1. Mn₂AlB₂ MAB phase, -1.2% biaxial strain in the (100) plane: DFT (r2SCAN) electronic density of states near the Fermi level (within about 0.2 eV) 0.309 states/eV per atom, DOS spin polarization near E_F 34.53 %, maximum site-projected spin moment 0.464 μB [measured: unstrained Mn2AlB2 (Cmmm): ordered moment 0.71 μB (for Mn, 1.6 K, neutron powder diffraction)]
2. Hf₂SnS₅Te (P3m1), +1.5% biaxial strain in the (0001) plane: r2SCAN+D3(BJ) (remark: doubtful: the average over energy may be far from the value at the Fermi level itself, and can even change the other way) electronic density of states near the Fermi level (within about 0.2 eV) 0.096 states/eV per atom